## monoclinic MnRuP2 (space group P2_1/m, monoclinic), (100)-plane biaxial strain: -1.5%
rev-vdW-DF2 results
volume per atom: 12.1 A^3/atom

## monoclinic ordered Sn0.5Ge0.5O2 (space group P2/c, monoclinic), (100)-plane biaxial strain: -2.4%
r2SCAN results
volume per atom: 10.2 A^3/atom

## orthorhombic Al3Mo2 (space group Fmmm, orthorhombic)
PBEsol results
volume per atom: 15.6 A^3/atom

## Zn3SiSe (space group P3m1)
MACE-MPA-0 (machine-learned potential) results
volume per atom: 21.5 A^3/atom

## Ca2LuVO6 (space group P21/c)
PBE+U results
volume per atom: 12.3 A^3/atom

## rhombohedral CsPt2Se3 (space group R-3m, rhombohedral), (0001)-plane biaxial strain: +1%
PBE results
volume per atom: 30.2 A^3/atom

## CaAl2Si2 (space group P4mm)
PBEsol results
volume per atom: 23.4 A^3/atom
experiment: CaAl2Si2 (P-3m1): volume = 21.11 Å³/atom (diffraction)

## orthorhombic ordered Sc0.25Al0.75N (space group Pmm2, orthorhombic)
r2SCAN results
volume per atom: 11.4 A^3/atom

## orthorhombic ordered Mg0.2Cd0.2Hg0.6S (space group Imm2, orthorhombic)
LDA results
volume per atom: 24.0 A^3/atom

## Cu3Co2Ni (space group P4/mmm)
PBE results
volume per atom: 11.5 A^3/atom

## NiPSe3 (space group R3), -0.75% biaxial strain in the (0001) plane
rev-vdW-DF2 results
volume per atom: 20.7 A^3/atom

## AlB2-type magnesium diboride (space group P6/mmm, hexagonal)
SevenNet-0 (machine-learned potential) results
volume per atom: 9.6 A^3/atom
experiment: volume = 9.68 Å³/atom (diffraction)

## InScN2 (space group P3m1), +1% uniaxial strain along [1-100]
MACE-MPA-0+D3(BJ) (machine-learned potential) results
volume per atom: 14.9 A^3/atom

## orthorhombic ordered Ba0.5Ca0.5TiO3 (space group Amm2, orthorhombic)
rigid-ion Morse (force field) results
remark: doubtful
volume per atom: 12.1 A^3/atom

## monoclinic ordered Ge0.125Si0.875 (space group C2/m, monoclinic), (010)-plane biaxial strain: +1.5%
PBEsol results
volume per atom: 20.9 A^3/atom

## monoclinic LiPd2FeO4 (space group C2/m, monoclinic), (010)-plane biaxial strain: +1%
PBEsol results
volume per atom: 10.3 A^3/atom

## Cu3Au-type PtNi3, at a pressure of 8 GPa
MEAM (force field) results
volume per atom: 11.5 A^3/atom

## orthorhombic AuInClBr (space group Amm2, orthorhombic)
rev-vdW-DF2 results
volume per atom: 25.1 A^3/atom

## rhombohedral ordered SnSe0.5Te0.5 (space group R-3m, rhombohedral), at a pressure of 3 GPa
PBE results
volume per atom: 28.3 A^3/atom

## GeC4Si3 (space group P3m1), at 5 GPa
GFN1-xTB (tight binding) results
volume per atom: 11.4 A^3/atom

## AgCuHgI4 (space group P222), -2% biaxial strain in the (001) plane
PET-MAD-S 1.6 (machine-learned potential) results
volume per atom: 35.5 A^3/atom

## tetragonal EuPd2Sb2 (space group P4/nmm, tetragonal)
PBE+U results
volume per atom: 23.7 A^3/atom

## tetragonal strontium bromoiodide (SrIBr) (space group P4/nmm, tetragonal), at a pressure of 0.5 GPa
PET-OMat-S (machine-learned potential) results
volume per atom: 38.4 A^3/atom

## YGa2 (space group P6/mmm), -1.5% uniaxial strain along [0001]
LDA results
volume per atom: 19.5 A^3/atom
experiment: unstrained YGa2 (P6/mmm): volume = 21.05 Å³/atom (diffraction)

## orthorhombic Ba4Sc2Ni2O9 (space group Fmmm, orthorhombic)
PBE+U results
volume per atom: 16.4 A^3/atom

## tetragonal hafnium dioxide (HfO2) (space group I4/m, tetragonal)
SevenNet-0 (machine-learned potential) results
remark: doubtful
volume per atom: 14.7 A^3/atom
experiment: HfO2 (P21/c): volume = 11.53 Å³/atom (diffraction)

## hexagonal ordered Nb0.8Ta0.2N (space group P-6m2, hexagonal), +1% [0001] uniaxial strain
PBEsol results
volume per atom: 10.7 A^3/atom

## Sc4AlN5 (space group Immm)
MACE-MPA-0 (machine-learned potential) results
volume per atom: 10.9 A^3/atom

## monoclinic ordered Y3Sc0.5Al0.5N4 (space group C2/m, monoclinic), (001)-plane biaxial strain: +1%
PET-MAD-S 1.6+D3(BJ) (machine-learned potential) results
volume per atom: 13.6 A^3/atom

## CsCl-type nickel titanium, at a pressure of 7.5 GPa
WC results
volume per atom: 12.6 A^3/atom
experiment: TiNi (P21/m) at ambient pressure: volume = 13.70 Å³/atom (diffraction)

## orthorhombic GdFe2Ga2Al8 (space group Cmcm, orthorhombic)
PBE+U results
volume per atom: 15.7 A^3/atom

## WZ indium(III) phosphide
PBE results
volume per atom: 26.4 A^3/atom
experiment: InP (F-43m): volume = 25.41 Å³/atom (diffraction)